Compound	Space group	System	Method	Result	lab value
HgPoS2	R-3m	-	optB86b-vdW	atomic volume 27.9 Å^3/atom	-
ordered ZnZr0.5Ti0.5N2	P3m1	-	PBEsol	magnetic moment 0.00 μ_B/atom	-
Al3Sb4	R3m	-	HSE06	calculated E_g 0.91 eV	-
HgSe	P42/mnm	-	r2SCAN+D4	formation energy -0.20 eV/atom	HgSe (F-43m): formation enthalpy = -46 kJ/mol (298 K, thermochemical tables)
SnPd3Mg6	P4/mmm	-	PBEsol	minimum eigenvalue of the electron-phonon resistivity tensor ρ_e-ph at room temperature 8.53 μΩ-cm; ratio of the largest to the smallest principal resistivity 1.57; ρ_ph(77 K) from Ziman's resistivity formula 2.01 μΩ-cm; phonon-limited (1/ρ)(dρ/dT) at room temperature 0.348 % per K; Drude scattering time τ at room temperature 11.4 fs; PBEsol plasma energy 6.64 eV	-
Ga2ZnGeN4	I-42m	temperature: 300, grain: 20	r²SCAN	c-axis phonon thermal conductivity κ_ph at room temperature (Boltzmann transport equation, r²SCAN meta-GGA) 91.90 W/m·K	-
AlGaNiO4	Imma	-	r2SCAN+U+rVV10, from the elastic constants	polycrystalline longitudinal sound velocity 8.18 km s⁻¹; polycrystalline transverse sound velocity 4.40 km s⁻¹; elastic Debye temperature 684 K	-
In3SeS3	R-3m	-	r2SCAN+rVV10	shear modulus of elasticity 25 GPa; Young's modulus 66 GPa	-
In4ZrTiSe10	P1	(001) surface	r2SCAN+rVV10	specific surface energy 0.30 J m-2	-
TaNbO3F3	R3m	-	r²SCAN	v_F (rms) 4.49 10⁵ m/s; a-axis plasma frequency 3.32 eV; b-axis plasma energy ħω_p 3.32 eV; c-axis plasma energy ħω_p 0.89 eV	-
Al3YO6(1 3 1) surface	C2/m	-	r²SCAN	specific surface energy 1.20 J m-2	-
Ti2NbHgB4	P-6m2	-	PBEsol	magnetic moment 0.00 μ_B/atom	-
Mo2CaO4	Fd-3m	-	r2SCAN+U	magnetic moment 0.00 μ_B/atom	-
W4Ta3B2	Cmmm	-	r²SCAN	shear modulus of elasticity 166 GPa; Young's modulus 420 GPa	-
Ta2Sr3O8	C2/c	-	r²SCAN	bulk elastic modulus 95 GPa	-
NiMgLi2O4(1 0 -1) surface	P2/c	without spin polarization	r²SCAN	specific surface energy 1.20 J m-2	-